Calculated properties

Compound  Space group  System  Functional  Result  measured
BiSc3Te2  R-3m  -  r2SCAN, quasi-harmonic to first order  mean linear thermal expansion coefficient at room temperature from r2SCAN 12.5 10⁻⁶/K; mean linear CTE (300–1000 K, r2SCAN) 13.1 10⁻⁶/K; r2SCAN-calculated mean Grüneisen constant at room temperature 1.571; thermal pressure coefficient αK_T at room temperature calculated with r²SCAN 2.41 MPa/K  -
Ho2Ir3Tm2  R-3m  -  r2SCAN  calculated density 13.74 g/cm^3; formation energy with respect to competing phases -5 meV/atom; electronic DOS g(E_F) 0.45 per eV per atom  -
Cu2Fe3S10  P1  -  r2SCAN  average volume per atom 14.3 Å³ per atom  -
perovskite SrHfS3  Pnma  -  r2SCAN  net magnetic moment μ 0.00 Bohr magnetons per atom  -
SrLa2Te4  I-42d  (110) surface  r2SCAN+rVV10  γ_surf 0.70 J/m^2  -
rock-salt BaPo  -  -  phonons at Γ and the response to a field (r2SCAN+rVV10)  static permittivity entered in the AMSET transport calculation 11.7; ħω_po 15 meV  -
HfN6Sc8  R-3  (01-18)-oriented surface  r2SCAN  work function φ 3.35 eV  -
AgInTe4Zn2  I-42m  -  G0W0 from r2SCAN (with r2SCAN's spin-orbit coupling added)  computed E_g,dir − E_g (G0W0+SOC) 0.00 eV  -
Y4TeS2  R-3m  -  r2SCAN+rVV10  formation enthalpy -1.76 eV atom⁻¹  -
AsBaCuFO4  P212121  -  r2SCAN+U  MFP above which phonons contribute half of κ_L at room temperature from the Boltzmann transport equation with r²SCAN+U 18.9 nm; relative weight of four-phonon processes in the scattering of heat-conducting phonons at room temperature (r2SCAN+U Boltzmann transport) 13.3 %  -
CsCuO2  Cmcm  -  HSE06  average volume per atom 22.1 Å³ per atom  volume = 21.59 Å³/atom (diffraction)
As2CaMg2  P-3m1  -  r2SCAN+rVV10  average volume per atom 23.1 Å³ per atom  volume = 23.26 Å³/atom (diffraction)
Hg4SSe2Te  I-42m  -  r2SCAN, harmonic  lowest Γ-point optical phonon frequency (r2SCAN, negative if imaginary) 15 1/cm; highest zone-centre mode frequency from r²SCAN, neglecting LO–TO splitting 235 1/cm; r2SCAN frequency of the softest cell-doubling mode (imaginary shown as negative) 10 1/cm; max. imag. phonon freq. (r2SCAN, listed as negative, 0 if none) 0 1/cm; upper limit of the r2SCAN phonon spectrum 244 1/cm; avg. phonon freq. (DFT, r2SCAN) 104 1/cm  -
Cu2MgS4Si  Pmn21  -  HSE06  computed E_gap 3.07 eV  band gap = 3.2 eV (orthorhombic)
As2Ba2Mn2O  P63/mmc  gap: own, wavelength: 365, period: 100, width: 30, height: 150  Meep, on r2SCAN+rVV10  wire grid polarizer contrast ratio at 365 nm 21.4 dB; transmittance of the wire-grid polariser at a wavelength of 365 nm 67 %  -
BaSi  Cmcm  -  r2SCAN  formation enthalpy -0.53 eV atom⁻¹  formation enthalpy = -100 kJ/mol (give or take 0.03, by Knudsen effusion)